Simulation summary

[DFT-r2SCAN] YTaO4 (yttrium tantalate) (P-4m2, tetragonal): lattice constant a = 3.563 Å, lattice constant c = 5.383 Å, density = 8.112 g/cm³, mean distance to the nearest neighbour = 2.096 Å; vs experimental value: YTaO4 (phase not stated): density = 7.5 g/cm³ (Nb-activated phosphor)
[DFT-PBEsol] VTaSe5 (I4mm, tetragonal): lattice constant a = 6.576 Å, lattice constant c = 11.69 Å, density = 4.117 g/cm³, mean distance to the nearest neighbour = 2.332 Å, shortest distance from Ta to its first shell of neighbours = 2.358 Å, longest distance from Ta to its first shell of neighbours = 2.454 Å
[PBE+D3(BJ)] PtHfS4 (P2/m, monoclinic), +0.8% biaxial strain in the (001) plane: lattice constant a = 5.680 Å, lattice constant b = 3.624 Å, lattice constant c = 5.860 Å, density = 6.915 g/cm³, mean distance to the nearest neighbour = 2.447 Å, shortest distance from S to its first shell of neighbours = 2.423 Å
[DFT-PBE] Si2CGe (Cm, monoclinic), +3% uniaxial strain along [100]: lattice constant a = 11.28 Å, lattice constant b = 3.109 Å, lattice constant c = 11.18 Å, density = 3.863 g/cm³, mean distance to the nearest neighbour = 2.085 Å, shortest distance from Si to its first shell of neighbours = 1.902 Å
[DFT (LDA)] Cr3Ti3S (Cm, monoclinic), +2.4% biaxial strain in the (010) plane: lattice constant a = 4.960 Å, lattice constant b = 7.477 Å, lattice constant c = 5.114 Å, density = 5.815 g/cm³, mean distance to the nearest neighbour = 2.299 Å, shortest distance from Ti to its first shell of neighbours = 2.385 Å
[DFT-r2SCAN] Bi4AsO4I (C2/m, monoclinic), +0.75% uniaxial strain along [001]: lattice constant a = 13.01 Å, lattice constant b = 3.909 Å, lattice constant c = 8.316 Å, density = 8.944 g/cm³, mean distance to the nearest neighbour = 2.421 Å, shortest distance from Bi to its first shell of neighbours = 2.194 Å
[rev-vdW-DF2] AlB2P3 (Cmcm), at 2 GPa: lattice constant a = 3.368 Å, lattice constant b = 18.40 Å, lattice constant c = 6.310 Å, density = 2.404 g/cm³, mean distance to the nearest neighbour = 1.930 Å, shortest distance from Al to its first shell of neighbours = 2.206 Å
[PBE+U] EuB2TiO6 (R-3, rhombohedral): lattice constant a = 4.955 Å, lattice constant c = 16.39 Å
[DFT-PBEsol] Co2Cu3Al2 (R3m): lattice constant a = 2.609 Å, lattice constant c = 42.68 Å, density = 7.174 g/cm³, mean distance to the nearest neighbour = 2.504 Å, shortest distance from Co to its first shell of neighbours = 2.426 Å, longest distance from Co to its first shell of neighbours = 2.609 Å
[DFT-PBEsol] TiHfCSi (Pmn21, orthorhombic): lattice constant a = 3.040 Å, lattice constant b = 6.955 Å, lattice constant c = 5.093 Å, density = 8.218 g/cm³, mean distance to the nearest neighbour = 2.218 Å, shortest distance from Ti to its first shell of neighbours = 2.113 Å
[DFT-PBEsol] Cd3STe2 (P-3m1, trigonal): lattice constant a = 4.082 Å, lattice constant c = 10.20 Å, density = 7.044 g/cm³, mean distance to the nearest neighbour = 2.871 Å
[DFT-PBEsol] Hf2GeSiO8 (I-4): lattice constant a = 4.779 Å, lattice constant c = 10.40 Å, density = 8.185 g/cm³, mean distance to the nearest neighbour = 1.786 Å, shortest distance from Hf to its first shell of neighbours = 2.090 Å, longest distance from Hf to its first shell of neighbours = 2.275 Å
[DFT-r2SCAN] ordered W0.5Mo1.5N (C2/m, monoclinic): lattice constant a = 9.196 Å, lattice constant b = 4.239 Å, lattice constant c = 8.403 Å, density = 11.39 g/cm³, mean distance to the nearest neighbour = 2.116 Å, β of the conventional cell = 117.2 °
[DFT-r2SCAN] BiPtSb (R3, rhombohedral), -1.5% biaxial strain in the (0001) plane: lattice constant a = 9.241 Å, lattice constant c = 11.69 Å, density = 12.12 g/cm³, mean distance to the nearest neighbour = 2.703 Å, shortest distance from Sb to its first shell of neighbours = 2.647 Å, longest distance from Sb to its first shell of neighbours = 2.923 Å
[DFT-PBEsol] Bi3Ni4Sb (P-6m2, hexagonal), +3% uniaxial strain along [1-100]: lattice constant a = 4.133 Å, lattice constant c = 10.23 Å, density = 11.01 g/cm³, mean distance to the nearest neighbour = 2.599 Å, shortest distance from Sb to its first shell of neighbours = 2.649 Å, longest distance from Sb to its first shell of neighbours = 2.685 Å
[DFT-PBEsol] NiCoSi2 (Pmc21, orthorhombic): lattice constant a = 3.107 Å, lattice constant b = 5.750 Å, lattice constant c = 5.190 Å, density = 6.224 g/cm³, mean distance to the nearest neighbour = 2.256 Å
[DFT-PBEsol] C54 titanium disilicide, +2% biaxial strain in the (001) plane: lattice constant a = 4.853 Å, lattice constant b = 8.341 Å, lattice constant c = 8.455 Å, density = 4.038 g/cm³, mean distance to the nearest neighbour = 2.530 Å, shortest distance from Ti to its first shell of neighbours = 2.539 Å; vs experimental value: TiSi2 (Fddd): a = 4.8, b = 8.268, c = 8.552 Å (diffraction, on the paper's own axes); unstrained TiSi2 (C54, Fddd): density = 4.12 g/cm³ (calculated from lattice constants, X-ray)
[DFT-r2SCAN] KIO3 (potassium iodate) (P1, triclinic): lattice constant a = 7.674 Å, lattice constant b = 7.687 Å, lattice constant c = 7.700 Å, density = 4.042 g/cm³, shortest distance from K to another atom = 2.736 Å; vs experimental value: a = 7.744, b = 7.718, c = 7.733 Å (on the paper's own axes), density = 3.89 g/cm³ (triclinic)
[DFT-PBE] CuAl2-type chromium diantimonide, no spin: lattice constant a = 6.465 Å, lattice constant c = 5.597 Å, density = 8.389 g/cm³, mean distance to the nearest neighbour = 2.801 Å; vs experimental value: CrSb2 (loellingite, Pnnm): density = 7.24 g/cm³
[DFT-PBEsol] PdMnSbBi (P3m1, trigonal), +1.5% biaxial strain in the (0001) plane: lattice constant a = 4.242 Å, lattice constant c = 5.452 Å, density = 9.616 g/cm³, mean distance to the nearest neighbour = 2.724 Å, shortest distance from Pd to its first shell of neighbours = 2.650 Å, longest distance from Pd to its first shell of neighbours = 2.818 Å
[PBE+U] LiMnVO4 (Cmcm): lattice constant a = 5.869 Å, lattice constant b = 8.834 Å, lattice constant c = 6.386 Å; vs experimental value: a = 5.764, b = 8.742, c = 6.363 Å (297 K, diffraction, on the paper's own axes)
[DFT-PBEsol] AlCuAuPt (Pmmm, orthorhombic), at 9 GPa: lattice constant a = 3.663 Å, lattice constant b = 3.785 Å, lattice constant c = 3.936 Å, density = 14.68 g/cm³, mean distance to the nearest neighbour = 2.634 Å, mean distance from the Au site to its 12 nearest neighbours = 2.684 Å
[DFT-PBEsol] KNaTa2S6 (P4/mmm), at 4 GPa: lattice constant a = 4.731 Å, lattice constant c = 9.458 Å, density = 4.835 g/cm³, mean distance to the nearest neighbour = 2.558 Å, shortest distance from Ta to its first shell of neighbours = 2.357 Å, longest distance from Ta to its first shell of neighbours = 2.372 Å
[DFT-r2SCAN] Al6Co2RhRu3 (Cmmm, orthorhombic): lattice constant a = 5.842 Å, lattice constant b = 17.51 Å, lattice constant c = 2.964 Å, density = 7.511 g/cm³, mean distance to the nearest neighbour = 2.522 Å, shortest distance from Co to its first shell of neighbours = 2.505 Å